First-principles data

At the PBE level, vacancy-ordered double perovskite Cl6MnRb2 shows a volume of 29 Å³/atom. In experiments on it, the volume is 26.45 Å³/atom (diffraction). According to r2SCAN+rVV10, CdNa2S4Ti (P2/c) has a volume of 20 Å³/atom. According to r2SCAN+rVV10, HgLiSe2Tl (P42/mmc) has a volume of 25 Å³/atom. At the PBE level, high-temperature hexagonal Al2BaO4 shows a volume of 15 Å³/atom. Experimentally, it has a volume of 14.88 Å³/atom (diffraction).